First-principles data

According to DFT-PBEsol, cubic Mn₂FeGa (remark: doubtful) has a net spin moment of 0.27 μ_B/atom. In experiments on Mn2FeGa (tetragonal Heusler (D0_22-type), I4/mmm), the saturation moment per atom is 0.1775 μB (5 K, magnetometry).
According to DFT (r2SCAN), Cu₂HgPbS₃Se (P1) (P1-ordered, unlike-pair fraction 50%) has a ρ of 6.412 g/cc, an average nearest-neighbor distance ⟨dNN⟩ of 2.376 Å, a lattice parameter a of 6.911 Å, a b of 6.992 Å and a length of lattice vector c of 8.052 Å.
According to DFT (r2SCAN), Cs₂NiRhS₄ (P2/c) (under uniaxial strain of -3% in the [010] direction) has a lattice parameter a of 7.770 Å, a b of 7.222 Å, a length of lattice vector c of 6.455 Å, a ρ of 5.262 g/cc, an average nearest-neighbor distance ⟨dNN⟩ of 2.629 Å and a shortest Cs–neighbor distance in the first coordination shell of 3.326 Å.
At the MACE-MPA-0 (machine-learned potential) level, Ge6SnS3Se4 (Cm) (remark: without LO-TO splitting) shows an ω_max(Γ) of 243 cm⁻¹.
According to DFT-PBEsol, Hf₂WCr₂Mo (C2/m) (remark: doubtful: it includes the strain energy of another functional's geometry) has a ΔEf of -0.11 eV/atom.
According to DFT (r2SCAN), gamma-TiAl (P4/mmm) (+1% uniaxial strain along [001]) has a lattice parameter a of 2.803 Å, a length of lattice vector c of 4.103 Å, a ρ of 3.855 g/cc, an average nearest-neighbor distance ⟨dNN⟩ of 2.803 Å, a shortest Al–neighbor distance in the first coordination shell of 2.803 Å and a longest Al bond length in the first coordination shell of 2.853 Å. Experimentally, TiAl (tetragonal P4/mmm) has a = 2.826, c = 4.074 Å (phase in multiphase Dy-doped Ti-Al alloy, XRD Rietveld refinement). Experimentally, unstrained TiAl (γ, P4/mmm) has a density of 3.83 g/cm³.
According to DFT (LDA), calcite-type InBO₃ (under uniaxial strain of -1% in the [11̄00] direction) has a V/N of 10.3 Å3/atom. Experiment gives unstrained InBO3 (R-3c) a volume of 10.36 Å³/atom (296 K, diffraction).
According to hybrid DFT (HSE06), Ta6CuC3S6 (C2/m) has a density of states within about 0.4 eV of the Fermi energy of 0.186 states/eV per atom.
According to PET-OMat-S (machine-learned potential), WNi₇ (P6̄m2) has a frequency of the lowest Γ-point optical mode (negative values denote imaginary frequencies) of 110.4 cm⁻¹.
According to DFT (r2SCAN), In₄CO₄ (Cmc2₁) (remark: doubtful) has a reciprocal of the direction-averaged inverse hole effective mass of 0.578 m_e.
According to DFT (r2SCAN), Ge₂HfSiO₈ (Pmmm) has an effective mass of electrons of 0.38 m_e.
At the PET-OMat-S (machine-learned potential) level, RbFeCl₃ (Pm3̄m) (under uniaxial strain of +0.75% in the [001] direction) shows a V/N of 25.1 Å3/atom.
According to DFT-PBEsol, Ca₂SiSe₄ (Cmmm) has a V/N of 26.6 Å3/atom.
According to DFT-PBEsol, Zn7S3SeTe3 (R3m) has a V/N of 19.1 Å3/atom.
According to DFT (r2SCAN), ordered Ta₀.₅Nb₀.₅Ni₂ (P3̄m1) has a ΔEf of -0.20 eV/atom.
At the r²SCAN+rVV10 level, YHfNO₂ (I2₁2₁2₁) shows an effective mass of electrons of 0.57 m_e.